Computed values

[PET-OMat-S (machine-learned potential)] Pb2GeSi (R3m, no. 160): C44 = 22.25 GPa
[DFT-PBE] Rb2PtSi2 (P-3m1, no. 164): C44 = 0.68 GPa, Poisson's ratio (Voigt–Reuss–Hill average) = 0.326
[MACE-MPA-0 (machine-learned potential)] TiTa3O8 (P4/mmm, no. 123): C44 = 16.49 GPa
[PET-OMat-S (machine-learned potential)] CdAc4HgGe2 (R-3m, no. 166): C44 = 12.24 GPa, Poisson's ratio (Voigt–Reuss–Hill average) = 0.366, longitudinal wave velocity of the polycrystalline aggregate = 2.680 km s⁻¹, S-wave velocity of the polycrystalline material = 1.233 km s⁻¹, ΘD (elastic) = 131.0 K
[DFT-PBE] InAs (indium(III) arsenide) (P63mc, no. 186), keeping the InSb lattice (remark: doubtful): C44 = 16.95 GPa, Poisson's ratio (Voigt–Reuss–Hill average) = 0.057, longitudinal wave velocity of the polycrystalline aggregate = 3.021 km s⁻¹, S-wave velocity of the polycrystalline material = 2.070 km s⁻¹, ΘD (elastic) = 203.1 K; vs measured: unstrained InAs (F-43m): Poisson's ratio 0.3, longitudinal speed of sound 4.28 km/s, transverse speed of sound 2.35 km/s; unstrained InAs (zincblende, F-43m): Debye temperature 250.9 K (0 K, calorimetric)
[DFT-PBEsol] Hg2Cd2S3Se (P3m1, no. 156): C44 = 13.48 GPa, Poisson's ratio (Voigt–Reuss–Hill average) = 0.376, longitudinal wave velocity of the polycrystalline aggregate = 3.519 km s⁻¹, S-wave velocity of the polycrystalline material = 1.571 km s⁻¹, ΘD (elastic) = 178.1 K
[MACE-MPA-0 (machine-learned potential)] HfNb5N6 (P-31m, no. 162): C44 = 135.1 GPa
[PET-OMAD-S (machine-learned potential)] Hf3Ge3N8 (R-3m): C44 = 101.1 GPa, Poisson's ratio (Voigt–Reuss–Hill average) = 0.260, longitudinal wave velocity of the polycrystalline aggregate = 6.554 km s⁻¹, S-wave velocity of the polycrystalline material = 3.732 km s⁻¹, ΘD (elastic) = 545.5 K
[optB88-vdW] Pd (palladium) (Fm-3m, no. 225): C44 = 67.05 GPa; vs measured: C44 71.7 GPa (fcc, 298 K)
[PET-OMat-S (machine-learned potential)] In5AsSb4 (R3m, no. 160): C44 = 14.74 GPa, Poisson's ratio (Voigt–Reuss–Hill average) = 0.310, calculated Vickers hardness (empirical relation) = 2.620 GPa, longitudinal wave velocity of the polycrystalline aggregate = 3.425 km s⁻¹, S-wave velocity of the polycrystalline material = 1.798 km s⁻¹, ΘD (elastic) = 182.8 K
[PET-OMat-S (machine-learned potential)] KGdCr2O6 (P4/mmm, no. 123): C44 = 91.08 GPa
[CHGNet 0.3.0 (machine-learned potential)] SrCdO2 (P4/mmm, no. 123): C44 = 9.63 GPa, Poisson's ratio (Voigt–Reuss–Hill average) = 0.362
[DFT-r2SCAN] SnSiO4 (P-421m, no. 113): C44 = 137.6 GPa, Poisson's ratio (Voigt–Reuss–Hill average) = 0.258, longitudinal wave velocity of the polycrystalline aggregate = 8.539 km s⁻¹, S-wave velocity of the polycrystalline material = 4.877 km s⁻¹, ΘD (elastic) = 753.6 K
[MACE-MPA-0 (machine-learned potential)] SnSi6C4Ge3 (R3m, no. 160): C44 = 1.73 GPa
[PBEsol+D3(BJ)] GaAs (gallium(III) arsenide) (P63mc, no. 186), keeping the InAs lattice (remark: doubtful): C44 = 27.62 GPa, Poisson's ratio (Voigt–Reuss–Hill average) = 0.068, longitudinal wave velocity of the polycrystalline aggregate = 3.889 km s⁻¹, S-wave velocity of the polycrystalline material = 2.648 km s⁻¹, ΘD (elastic) = 285.7 K; vs measured: unstrained GaAs (F-43m): longitudinal speed of sound 5.12 km/s, transverse speed of sound 3.35 km/s (300 K), Debye temperature 345 K (calorimetric, low-temperature T^3 limit of the heat capacity); unstrained GaAs (sphalerite, F-43m): Poisson's ratio 0.29
[SevenNet-0 (machine-learned potential)] LaLuSc2O6 (P-3m1, no. 164): C44 = 72.01 GPa, Poisson's ratio (Voigt–Reuss–Hill average) = 0.327, longitudinal wave velocity of the polycrystalline aggregate = 6.284 km s⁻¹, S-wave velocity of the polycrystalline material = 3.188 km s⁻¹, ΘD (elastic) = 438.5 K
[EAM (force field)] NiAgCu (P3m1): C44 = 27.84 GPa, Poisson's ratio (Voigt–Reuss–Hill average) = 0.383, longitudinal wave velocity of the polycrystalline aggregate = 4.123 km s⁻¹, S-wave velocity of the polycrystalline material = 1.798 km s⁻¹, ΘD (elastic) = 252.1 K
[MACE-MPA-0 (machine-learned potential)] TiIr2Al3 (P-3m1, no. 164): C44 = 51.97 GPa, Poisson's ratio (Voigt–Reuss–Hill average) = 0.318, longitudinal wave velocity of the polycrystalline aggregate = 4.874 km s⁻¹, S-wave velocity of the polycrystalline material = 2.516 km s⁻¹, ΘD (elastic) = 340.1 K
[MACE-MPA-0 (machine-learned potential)] Li2NbBiS6 (R-3, no. 148) (remark: doubtful: it relaxed to a cell whose proportions differ from the given one's by over 8%): C44 = 17.20 GPa, Poisson's ratio (Voigt–Reuss–Hill average) = 0.321, longitudinal wave velocity of the polycrystalline aggregate = 3.746 km s⁻¹, S-wave velocity of the polycrystalline material = 1.924 km s⁻¹, ΘD (elastic) = 232.7 K
[PET-OMAD-S (machine-learned potential)] PbCdTe2 (R-3m, no. 166): C44 = 24.58 GPa, Poisson's ratio (Voigt–Reuss–Hill average) = 0.299, longitudinal wave velocity of the polycrystalline aggregate = 3.010 km s⁻¹, S-wave velocity of the polycrystalline material = 1.611 km s⁻¹, ΘD (elastic) = 172.5 K
[DFT-PBEsol] B2 MgAg (Pm-3m, no. 221): C44 = 56.05 GPa, temperature of fusion (T_fus) = 1088 K, Poisson's ratio (Voigt–Reuss–Hill average) = 0.309, longitudinal wave velocity of the polycrystalline aggregate = 4.316 km s⁻¹, S-wave velocity of the polycrystalline material = 2.269 km s⁻¹, ΘD (elastic) = 290.0 K; vs measured: C44 47.55 GPa (beta', single crystal, 300 K), melting point 1093 K
[PET-OMAD-S (machine-learned potential)] hexagonal tripotassium bismuthide (P63/mmc, no. 194): C44 = 4.65 GPa, Poisson's ratio (Voigt–Reuss–Hill average) = 0.252, longitudinal wave velocity of the polycrystalline aggregate = 2.474 km s⁻¹, S-wave velocity of the polycrystalline material = 1.424 km s⁻¹, ΘD (elastic) = 133.3 K
[PET-OMat-S (machine-learned potential)] BeHg3O4 (I-42m, no. 121): C44 = 13.93 GPa, Poisson's ratio (Voigt–Reuss–Hill average) = 0.417, longitudinal wave velocity of the polycrystalline aggregate = 3.610 km s⁻¹, S-wave velocity of the polycrystalline material = 1.363 km s⁻¹, ΘD (elastic) = 188.3 K
[DFT-PBE] rock salt vanadium monocarbide: C44 = 188.6 GPa, Poisson's ratio (Voigt–Reuss–Hill average) = 0.219, longitudinal wave velocity of the polycrystalline aggregate = 10.05 km s⁻¹, S-wave velocity of the polycrystalline material = 6.030 km s⁻¹, ΘD (elastic) = 956.1 K; vs measured: Poisson's ratio 0.22 (cubic)
[MACE-MPA-0 (machine-learned potential)] BaBe3O4 (P-62c, no. 190): C44 = 47.55 GPa, Poisson's ratio (Voigt–Reuss–Hill average) = 0.271, longitudinal wave velocity of the polycrystalline aggregate = 7.131 km s⁻¹, S-wave velocity of the polycrystalline material = 3.994 km s⁻¹, ΘD (elastic) = 593.4 K
[SevenNet-l3i5+D3(BJ) (machine-learned potential)] Cu2SnGeO6 (R3): C44 = 34.67 GPa
[PET-OMat-S (machine-learned potential)] V2Se8I (I422): C44 = 2.18 GPa, Poisson's ratio (Voigt–Reuss–Hill average) = 0.311
[PET-OMAD-S (machine-learned potential)] HfZr3C3N (R3m, no. 160): C44 = 177.7 GPa, Poisson's ratio (Voigt–Reuss–Hill average) = 0.221, longitudinal wave velocity of the polycrystalline aggregate = 7.170 km s⁻¹, S-wave velocity of the polycrystalline material = 4.290 km s⁻¹, ΘD (elastic) = 611.0 K
[SevenNet-l3i5 (machine-learned potential)] InGaP2 (P3m1, no. 156): C44 = 30.51 GPa, Poisson's ratio (Voigt–Reuss–Hill average) = 0.257, calculated Vickers hardness (empirical relation) = 5.223 GPa, longitudinal wave velocity of the polycrystalline aggregate = 4.945 km s⁻¹, S-wave velocity of the polycrystalline material = 2.828 km s⁻¹, ΘD (elastic) = 325.9 K
[GFN1-xTB (tight binding)] SiGe11 (P3m1): C44 = 27.50 GPa, Poisson's ratio (Voigt–Reuss–Hill average) = 0.298, calculated Vickers hardness (empirical relation) = 4.904 GPa, longitudinal wave velocity of the polycrystalline aggregate = 4.881 km s⁻¹, S-wave velocity of the polycrystalline material = 2.617 km s⁻¹, ΘD (elastic) = 301.1 K
[PBE+D3(BJ)] BiSbTe3 (R3m): C44 = 37.07 GPa
[MACE-MPA-0 (machine-learned potential)] MgSnS2 (P4/mmm, no. 123): C44 = 17.06 GPa, Poisson's ratio (Voigt–Reuss–Hill average) = 0.323, longitudinal wave velocity of the polycrystalline aggregate = 4.652 km s⁻¹, S-wave velocity of the polycrystalline material = 2.381 km s⁻¹, ΘD (elastic) = 284.0 K